Task: estimate the PBEsol+D3 result for Ba₂Sr₂InGa₃Al₄ (I4mm, #107).
Answer: DOS near EF (about ±0.4 eV) 0.376 states/eV per atom

Q: What does DFT (r2SCAN) give for PbCl2-type SrF₂?
A: The volume is 14.7 Å³ per atom.
In the lab, SrF2 (Fm-3m) shows a volume of 16.26 Å³/atom (diffraction).

Q: What does MS-B86bl give for PdAuCuIn (Pmmm, #47)?
A: The DOS near EF (about ±0.2 eV) is 0.351 states/eV per atom and the average vF is 7.871 10⁵ m/s.

Task: estimate the SCAN+rVV10 result for Mg₂HfZrCu₄ (P4/mmm, #123).
Answer: DOS near EF (about ±0.2 eV) 0.431 states/eV per atom

Q: What does DFT (PBEsol) give for Ta₁₀NiPt (C2/m, #12)?
A: The formation enthalpy is -0.13 eV per atom.

Task: estimate the AM05 result for wurtzite-derived Mg₂SbN₃ (-2.4% strain along [001], no Poisson relaxation).
Answer: calculated band gap Eg 1.66 eV

Q: What does PET-OMat-S (machine-learned potential) give for Ge₃Si₂C (P3m1, #156) ((112̄0) plane strained biaxially by +2.4%)?
A: The volume is 19.2 Å³ per atom.

Q: What does DFT-LDA give for AlGaTe₃ (Cc, #9)?
A: The wavenumber of the lowest-lying optical phonon at the Brillouin zone centre (negative if imaginary) is 31.41 cm-1.

Q: What does DFT (r2SCAN) give for InGa6Sb7 (I-4m2)?
A: The volume is 29.7 Å³ per atom.

Task: estimate the hybrid DFT (HSE06) result for TiMo4Al3 (I4/mmm) (on the lattice of TiCu4Al3) (remark: doubtful: it relaxed to a cell whose proportions differ from the given one's by over 8%).
Answer: DOS near EF (about ±0.2 eV) 0.854 states/eV per atom

Q: What does DFT (PBEsol) give for CuAsS₂ (Pnma, #62) (remark: without LO-TO splitting)?
A: The highest optical phonon frequency at Γ is 360 cm-1.

Q: What does DFT (PBEsol) give for LaNbSe₄ (I4₁/a, #88)?
A: The mh* (harmonic average over directions) is 0.802 m₀.

Task: estimate the DFT (PBEsol) result for ZrRuFeGe (F4̄3m, #216) (remark: without LO-TO splitting).
Answer: highest optical phonon frequency at Γ 239 cm-1

Q: What does PET-OMAD-S (machine-learned potential) give for PbSi₂Ge₃ (Imm2, #44)?
A: The wavenumber of the lowest-lying optical phonon at the Brillouin zone centre (negative if imaginary) is 47.93 cm-1, the mean phonon thermal conductivity κph at a temperature of 300 K is 11.95 W/(m·K) and the average κL at 300 K (isotopically pure) is 12.44 W/(m·K).

Q: What does DFT (r2SCAN) give for InPSSe₃ (P1, #1) (remark: without LO-TO splitting)?
A: The highest optical phonon frequency at Γ is 517 cm-1.

Q: What does r²SCAN+rVV10 give for ScHfO (P4/nmm, #129)?
A: The formation enthalpy is -2.12 eV per atom.

Q: What does PET-OMAD-S (machine-learned potential) give for Be₂Zn₃S₂Se₃ (R3m, #160)?
A: The volume is 19.0 Å³ per atom.

Q: What does DFT-LDA give for Ba6ZrSe8 (Fm-3m)?
A: The calculated minimum direct band gap is 1.799 eV.

Q: What does PET-OMAD-S (machine-learned potential) give for Sr₂MgWO₆ (P1̄, #2)?
A: The wavenumber of the lowest-lying optical phonon at the Brillouin zone centre (negative if imaginary) is 26.05 cm-1.

Q: What does DFT (PBEsol) give for GaNbF₆ (Fm3̄m, #225)?
A: The mh* (harmonic average over directions) is 0.901 m₀, the Hill-averaged shear modulus GH is 3.73 GPa, the VRH-averaged elastic modulus E is 10.50 GPa, the single-crystal elastic constant C11 is 38.12 GPa and the single-crystal elastic constant C12 is 8.92 GPa.

Task: estimate the hybrid DFT (HSE06) result for AgBS₂ (C2/m, #12).
Answer: DOS near EF (about ±0.2 eV) 0.235 states/eV per atom

Q: What does DFT (r2SCAN) give for TaCuGe₂ (P4/nmm, #129)?
A: The volume is 15.1 Å³ per atom.

Task: estimate the hybrid DFT (HSE06) result for V₄GaAlN₂ (P6̄m2, #187).
Answer: DOS near EF (about ±0.2 eV) 0.459 states/eV per atom

Q: What does DFT (r2SCAN) give for Ti₂NbPt (Fm3̄m, #225)?
A: The ρ is 10.04 g/cc, the average nearest-neighbor distance is 2.742 Å, the lattice parameter a is 6.332 Å and the mean distance between the platinum site and the 8 closest atoms is 2.742 Å.

Q: What does PBEsol+SOC give for Al₆TeO₁₂ (R3̄, #148)?
A: The conduction-band effective mass is 0.53 m₀.

Task: estimate the DFT-LDA result for GeSi₄ (I4̄m2, #119) (at 1.5 GPa).
Answer: volume 19.7 Å³ per atom

Task: estimate the vdW-DF-cx result for ScTaO₄ (C2/c, #15) (remark: doubtful: it includes the strain energy of another functional's geometry).
Answer: formation enthalpy -3.39 eV per atom

Task: estimate the M06-2X result for NaGeP (P3m1, #156).
Answer: calculated minimum direct band gap 4.484 eV

Q: What does DFT (PBEsol) give for GaAlB₂N₄ (Amm2, #38) ((001) plane strained biaxially by +0.8%)?
A: The volume is 8.3 Å³ per atom.

Task: estimate the SG4 result for Zr₈Pd (I4/mmm, #139).
Answer: DOS near EF (about ±0.2 eV) 1.410 states/eV per atom

Q: What does WC give for Si₇Ge₉ (P3m1, #156) (uniaxial strain ∥ [0001]: +1.6%)?
A: The volume is 21.8 Å³ per atom.

Task: estimate the DFT (r2SCAN) result for CsRb2I3 (P-3m1).
Answer: mh* (harmonic average over directions) 1.264 m₀